Simulation summary

We ran r2SCAN meta-GGA on NdMn2Si2 [I4/mmm] (+1% uniaxial strain along [001]) and found that its electronic density of states near the Fermi level (within about 0.2 eV) is 0.617 states/eV per atom, its spin polarization near the Fermi level is -29.26 % and its maximum atom-resolved spin moment is 2.670 μ_B. In the lab, unstrained NdMn2Si2 (I4/mmm) shows an ordered moment of 2.83 μB (for Nd, 1.6 K, neutron diffraction). We ran DFT (PBEsol) on WMo [R-3m] (at 6 GPa) and found that its electronic density of states near the Fermi level (within about 0.2 eV) is 0.751 states/eV per atom and its mean carrier speed at the Fermi energy is 6.946 10⁵ m/s. We ran DFT-LDA on TiNbO4 [Cmmm, No. 65] and found that its electronic density of states near the Fermi level (within about 0.2 eV) is 0.545 states/eV per atom. When HgTaO3 [Pm-3m] is calculated with DFT (PBEsol), the electronic density of states near the Fermi level (within about 0.2 eV) is 0.304 states/eV per atom.